Calculated properties

Within SevenNet-0 (machine-learned potential), As1 O3 Sc1 [R3m] is found to have an elastic stiffness coefficient c44 of 19.08 GPa, an isotropic Poisson ratio (VRH) of 0.346, a polycrystalline P-wave velocity of 5.519 km s⁻¹, a shear sound speed (polycrystalline) of 2.680 km s⁻¹ and a ΘD (elastic) of 364.0 K. Within MACE-MPA-0 (machine-learned potential), Ni1 Pt2 W1 [I4/mmm] is found to have an elastic stiffness coefficient c44 of 136.1 GPa, an isotropic Poisson ratio (VRH) of 0.329, a polycrystalline P-wave velocity of 5.010 km s⁻¹, a shear sound speed (polycrystalline) of 2.528 km s⁻¹ and a ΘD (elastic) of 346.5 K. Al5 Fe2 Ti1 [I4/mmm] was studied in MACE-MPA-0 (machine-learned potential) (remark: doubtful: it relaxed to a cell whose proportions differ from the given one's by over 8%), where its elastic stiffness coefficient c44 equals 106.5 GPa, its isotropic Poisson ratio (VRH) equals 0.238, its polycrystalline P-wave velocity equals 7.397 km s⁻¹, its shear sound speed (polycrystalline) equals 4.335 km s⁻¹ and its ΘD (elastic) equals 595.6 K. Ag2 Al2 La1 [I4/mmm] was studied in MACE-MPA-0 (machine-learned potential), where its elastic stiffness coefficient c44 equals 30.11 GPa, its isotropic Poisson ratio (VRH) equals 0.335, its polycrystalline P-wave velocity equals 4.103 km s⁻¹, its shear sound speed (polycrystalline) equals 2.042 km s⁻¹ and its ΘD (elastic) equals 243.9 K. Au5 Ca1 Mg1 [I-4m2] was studied in PET-OMAD-S (machine-learned potential), where its elastic stiffness coefficient c44 equals 19.96 GPa, its highest phonon frequency at q = 0 for the cell used in the calculation equals 302.8 cm-1, its isotropic Poisson ratio (VRH) equals 0.371, its polycrystalline P-wave velocity equals 3.290 km s⁻¹, its shear sound speed (polycrystalline) equals 1.491 km s⁻¹ and its ΘD (elastic) equals 188.2 K. F6 Ni1 Sr2 [P-3m1] was studied in DFT (r2SCAN), where its elastic stiffness coefficient c44 equals 43.99 GPa, its maximum atom-resolved spin moment equals 1.742 μ_B, its isotropic Poisson ratio (VRH) equals 0.303, its polycrystalline P-wave velocity equals 5.383 km s⁻¹, its shear sound speed (polycrystalline) equals 2.863 km s⁻¹ and its ΘD (elastic) equals 409.4 K. Cl2 H1 Rb3 [P-3m1] was studied in PET-OMAD-S (machine-learned potential), where its elastic stiffness coefficient c44 equals 11.40 GPa, its isotropic Poisson ratio (VRH) equals 0.258, its polycrystalline P-wave velocity equals 2.974 km s⁻¹, its shear sound speed (polycrystalline) equals 1.699 km s⁻¹ and its ΘD (elastic) equals 176.4 K. Within PET-OMAD-S (machine-learned potential), Pd4Au4Bi [I4/mmm] is found to have an elastic stiffness coefficient c44 of 44.64 GPa, an isotropic Poisson ratio (VRH) of 0.397, a polycrystalline P-wave velocity of 3.607 km s⁻¹, a shear sound speed (polycrystalline) of 1.494 km s⁻¹ and a ΘD (elastic) of 197.2 K. Within PET-OMat-S (machine-learned potential), KMgSbCl6 [P312] is found to have an elastic stiffness coefficient c44 of 5.73 GPa, an isotropic Poisson ratio (VRH) of 0.321, a polycrystalline P-wave velocity of 3.118 km s⁻¹, a shear sound speed (polycrystalline) of 1.601 km s⁻¹ and a ΘD (elastic) of 169.9 K. Within PET-MAD-S 1.6 (machine-learned potential), Be2 Cd1 Hg1 Te4 [I-42m] is found to have an elastic stiffness coefficient c44 of 31.31 GPa, a highest phonon frequency at q = 0 for the cell used in the calculation of 439.2 cm-1, a ΔH_mix relative to CdHg3Te4 (I-42m) and CdBe3Te4 (I-42m) of 18.23 meV/atom, an isotropic Poisson ratio (VRH) of 0.286, a polycrystalline P-wave velocity of 3.599 km s⁻¹ and a shear sound speed (polycrystalline) of 1.969 km s⁻¹. Within PET-OMat-S (machine-learned potential), Br4 Cl1 Cs2 Ge1 I1 [I4mm] is found to have an elastic stiffness coefficient c44 of 4.09 GPa, a highest phonon frequency at q = 0 for the cell used in the calculation of 265.5 cm-1, a ΔH_mix relative to Cs2GeCl5I (I4mm) and Cs2GeBr5I (I4mm) of 1.300 meV/atom, an isotropic Poisson ratio (VRH) of 0.289, a polycrystalline P-wave velocity of 1.768 km s⁻¹ and a shear sound speed (polycrystalline) of 0.963 km s⁻¹. Ag2 La1 Li1 P2 [P-3m1] was studied in PET-OMAD-S (machine-learned potential), where its elastic stiffness coefficient c44 equals 21.60 GPa, its isotropic Poisson ratio (VRH) equals 0.361, its polycrystalline P-wave velocity equals 4.107 km s⁻¹, its shear sound speed (polycrystalline) equals 1.916 km s⁻¹ and its ΘD (elastic) equals 244.7 K. Within MACE-MPA-0 (machine-learned potential), RhCo3 [P4/mmm] is found to have an elastic stiffness coefficient c44 of 142.4 GPa, an isotropic Poisson ratio (VRH) of 0.288, a polycrystalline P-wave velocity of 6.012 km s⁻¹, a shear sound speed (polycrystalline) of 3.281 km s⁻¹ and a ΘD (elastic) of 476.7 K. Within PET-OMAD-S (machine-learned potential), Ag2 Bi1 P1 Sr2 [P3m1] is found to have an elastic stiffness coefficient c44 of 25.22 GPa, an isotropic Poisson ratio (VRH) of 0.249, a polycrystalline P-wave velocity of 3.454 km s⁻¹, a shear sound speed (polycrystalline) of 1.997 km s⁻¹ and a ΘD (elastic) of 223.0 K. Within MACE-MPA-0 (machine-learned potential), Ag1 In1 Sn1 [R3m] is found to have an elastic stiffness coefficient c44 of 8.28 GPa, an isotropic Poisson ratio (VRH) of 0.431, a polycrystalline P-wave velocity of 2.696 km s⁻¹, a shear sound speed (polycrystalline) of 0.938 km s⁻¹ and a ΘD (elastic) of 110.1 K. AlGeO3 [P-31m] was studied in SevenNet-l3i5 (machine-learned potential), where its elastic stiffness coefficient c44 equals 36.25 GPa, its isotropic Poisson ratio (VRH) equals 0.285, its polycrystalline P-wave velocity equals 7.245 km s⁻¹, its shear sound speed (polycrystalline) equals 3.971 km s⁻¹ and its ΘD (elastic) equals 574.6 K. Co3Sn4 [R-3m] was studied in PET-OMat-S (machine-learned potential), where its elastic stiffness coefficient c44 equals 61.91 GPa, its isotropic Poisson ratio (VRH) equals 0.332, its polycrystalline P-wave velocity equals 4.145 km s⁻¹, its shear sound speed (polycrystalline) equals 2.079 km s⁻¹ and its ΘD (elastic) equals 262.4 K. Al1 Cr1 N2 Ti4 [P-6m2] was studied in PET-OMat-S (machine-learned potential), where its elastic stiffness coefficient c44 equals 34.68 GPa, its isotropic Poisson ratio (VRH) equals 0.393, its polycrystalline P-wave velocity equals 6.687 km s⁻¹, its shear sound speed (polycrystalline) equals 2.811 km s⁻¹ and its ΘD (elastic) equals 403.8 K. Within PBE0, Cl3 Rb1 [R-3m] is found to have an elastic stiffness coefficient c44 of 0.18 GPa. Nb2Mn3Ge [R-3m] was studied in DFT (r2SCAN) (remark: doubtful), where its elastic stiffness coefficient c44 equals 93.74 GPa and its isotropic Poisson ratio (VRH) equals 0.189. Within PET-OMAD-S (machine-learned potential), Au2 Sr1 Y1 Zn2 [P-3m1] is found to have an elastic stiffness coefficient c44 of 17.17 GPa, an isotropic Poisson ratio (VRH) of 0.340, a polycrystalline P-wave velocity of 3.186 km s⁻¹, a shear sound speed (polycrystalline) of 1.567 km s⁻¹ and a ΘD (elastic) of 186.4 K. N2 Rb1 V1 [Fd-3m] was studied in DFT (PBEsol), where its elastic stiffness coefficient c44 equals 51.68 GPa and its isotropic Poisson ratio (VRH) equals 0.349. Fe5 Ge1 [P-3m1] was studied in SevenNet-0 (machine-learned potential), where its elastic stiffness coefficient c44 equals 41.65 GPa, its isotropic Poisson ratio (VRH) equals 0.358, its polycrystalline P-wave velocity equals 4.741 km s⁻¹, its shear sound speed (polycrystalline) equals 2.231 km s⁻¹ and its ΘD (elastic) equals 328.1 K. Within MACE-MPA-0 (machine-learned potential), MoRh2Al [P4/mmm] is found to have an elastic stiffness coefficient c44 of 142.0 GPa, an isotropic Poisson ratio (VRH) of 0.279, a polycrystalline P-wave velocity of 6.537 km s⁻¹, a shear sound speed (polycrystalline) of 3.617 km s⁻¹ and a ΘD (elastic) of 496.4 K. rutile MgF2 was studied in GAM, where its elastic stiffness coefficient c44 equals 51.34 GPa, its isotropic Poisson ratio (VRH) equals 0.271, its polycrystalline P-wave velocity equals 7.261 km s⁻¹, its shear sound speed (polycrystalline) equals 4.070 km s⁻¹ and its ΘD (elastic) equals 601.6 K. Experimentally, it has a C44 of 55.2 GPa (single crystal, 298 K, ultrasonic pulse), a Poisson's ratio of 0.269, a longitudinal speed of sound of 7.4 km/s (rutile, polycrystal), a transverse speed of sound of 4.164 km/s (rutile, polycrystal, 298 K, ultrasonic pulse) and a Debye temperature of 626 K (single crystal, 173 K, from elastic constants). Mg2HgZnS4 [I-42m] was studied in SOGGA, where its elastic stiffness coefficient c44 equals 27.92 GPa, its isotropic Poisson ratio (VRH) equals 0.361, its polycrystalline P-wave velocity equals 4.673 km s⁻¹, its shear sound speed (polycrystalline) equals 2.182 km s⁻¹ and its ΘD (elastic) equals 260.7 K. Mg2 Pt1 Si1 Sr1 [I4mm] was studied in PET-OMat-S (machine-learned potential), where its elastic stiffness coefficient c44 equals 24.14 GPa, its isotropic Poisson ratio (VRH) equals 0.303, its polycrystalline P-wave velocity equals 4.149 km s⁻¹, its shear sound speed (polycrystalline) equals 2.206 km s⁻¹ and its ΘD (elastic) equals 260.0 K. Nb2WMoC4 [P3m1] was studied in PET-OMat-S (machine-learned potential), where its elastic stiffness coefficient c44 equals 131.5 GPa, its isotropic Poisson ratio (VRH) equals 0.273, its polycrystalline P-wave velocity equals 7.446 km s⁻¹, its shear sound speed (polycrystalline) equals 4.163 km s⁻¹ and its ΘD (elastic) equals 618.6 K. Within DFT (PBEsol), Ca1 S4 Sr1 [P4/nbm] is found to have an elastic stiffness coefficient c44 of 32.21 GPa, an isotropic Poisson ratio (VRH) of 0.250, a polycrystalline P-wave velocity of 5.639 km s⁻¹, a shear sound speed (polycrystalline) of 3.256 km s⁻¹ and a ΘD (elastic) of 386.3 K. Co1 Hf1 Mo1 Ti1 [F-43m] was studied in DFT (PBEsol), where its elastic stiffness coefficient c44 equals 62.53 GPa, its isotropic Poisson ratio (VRH) equals 0.311, its polycrystalline P-wave velocity equals 5.190 km s⁻¹, its shear sound speed (polycrystalline) equals 2.716 km s⁻¹ and its ΘD (elastic) equals 366.3 K. Within SevenNet-0 (machine-learned potential), Fe4 Rh1 Ti5 [P4/mmm] is found to have an elastic stiffness coefficient c44 of 6.84 GPa, an isotropic Poisson ratio (VRH) of 0.444, a polycrystalline P-wave velocity of 5.439 km s⁻¹, a shear sound speed (polycrystalline) of 1.723 km s⁻¹ and a ΘD (elastic) of 246.2 K. Mg2 Sn5 [P4/mbm] was studied in PET-MAD-S 1.6 (machine-learned potential), where its elastic stiffness coefficient c44 equals 14.42 GPa, its isotropic Poisson ratio (VRH) equals 0.363, its polycrystalline P-wave velocity equals 3.313 km s⁻¹, its shear sound speed (polycrystalline) equals 1.535 km s⁻¹ and its ΘD (elastic) equals 175.7 K.